First-principles data

Calculations on W3VCN (Imm2) with HSE06 hybrid DFT yield a ΔHf of -0.2 eV atom⁻¹.

Calculations on BaCdCuAs2 (I-4m2) with PET-OMAD-S (machine-learned potential) (remark: without LO-TO splitting) yield an ω_max(Γ) of 188 1/cm.

With DFT (PBEsol), we obtain for TiZr3S8 (R-3m, rhombohedral) a ΔHf of -1.5 eV atom⁻¹.

With HSE06 hybrid DFT, we obtain for Hf2N2S (Immm, orthorhombic) a computed E_gap of 3.2 eV.

Calculations on orthorhombic tungsten monoboride (-2.4% uniaxial strain along [010]) with HSE06 hybrid DFT yield a minimum optical phonon frequency ω_min at the Γ point (imaginary modes negative) of 170.0 1/cm.

Calculations on gallium antimonate (P2/c, monoclinic) with r2SCAN meta-GGA yield an εs of 12.

With PET-MAD-S 1.6 (machine-learned potential), we obtain for Ru2SrO6 (P-31m, trigonal) (-1.6% biaxial strain in the (10-10) plane) (remark: without LO-TO splitting) an ω_max(Γ) of 656 1/cm. When unstrained Ru2SrO6 (layered hexagonal, Ru honeycomb, P-31m) is measured, the highest zone-centre phonon is 632.5 cm⁻¹ (powder, 300 K, polarized Raman).

With r2SCAN meta-GGA, we obtain for Zr4PdZn (P4/mmm) a density of states N(E) averaged over approximately EF ± 0.2 eV of 0.661 states/eV per atom, an intraband plasma frequency ωp (isotropic average) of 3.656 eV, an intraband plasma frequency ωp (E ∥ ab) of 3.937 eV, a ħω_p,c of 3.016 eV, an orientation-averaged ρλ product of 15.29 10⁻¹⁶ Ω m² and a product of resistivity and electron mean free path in the ab plane of 13.48 10⁻¹⁶ Ω m².

Calculations on indium orthovanadate-III with PBEsol+U yield an εs of 9.

With HSE06 hybrid DFT, we obtain for indium sesquioxide (Pbcn, orthorhombic) (+3% biaxial strain in the (010) plane) a lattice parameter a of 8.207 Å, a unit-cell edge length b of 5.362 Å, a cell parameter along the c axis of 5.765 Å, a theoretical density of 7.269 g cm⁻³, a mean nearest-neighbour (NN) spacing of 2.137 Å and a d_min(O–first shell) of 2.131 Å. Experiment gives In2O3 (Pbcn) a = 7.929, b = 5.482, c = 5.59 Å (powder, on the paper's own axes). Experiment gives unstrained In2O3 (phase not stated) a density of 7.179 g/cm³ (cubic).

With PET-OMAD-S (machine-learned potential), we obtain for In5NP4 (I-4, tetragonal) a bulk elastic modulus of 74 GPa.

Calculations on YNaSeTe (I2_12_12_1, orthorhombic) (-0.8% biaxial strain in the (001) plane) with DFT (PBEsol) (remark: doubtful: it relaxed to a cell whose proportions differ from the given one's by over 8%) yield an εs of 12.

With PBE0-1/3, we obtain for In2GaAlO6 (P-6m2) a computed smallest valence-to-conduction band gap at the same k-point of 5.362 eV.

Calculations on AuCo3Ca2 (R-3m, rhombohedral) (+2% biaxial strain in the (10-10) plane, other dimensions held) with HISS yield a density of states N(E) averaged over approximately EF ± 0.2 eV of 0.289 states/eV per atom, an electron spin polarization in an energy window around EF of 5.48 %, a largest on-site spin moment of 1.945 Bohr magnetons, a strain-induced change in total energy of 6.430 meV per atom and an average in-plane stress (σxx + σyy)/2 (tensile > 0) of 2.468 GPa.

Calculations on scandium monotelluride (P6_3/mmc, hexagonal) (at 4.5 GPa) with r2SCAN meta-GGA yield a cell volume per atom of 24 Å3/atom. Measurements on ScTe (P63/mmc) at ambient pressure find a volume of 24.71 Å³/atom (293 K, diffraction).

Calculations on Ga2ZnSTeSe2 (P1, triclinic) with r2SCAN meta-GGA yield a harmonic mean of the directional hole effective masses of 0.351 m0, a highest Γ-point phonon frequency of the simulation cell of 327.0 1/cm and a ΔH_mix relative to ZnGa2SSe3 (P1) and ZnGa2STe3 (P1) of 8.258 meV per atom.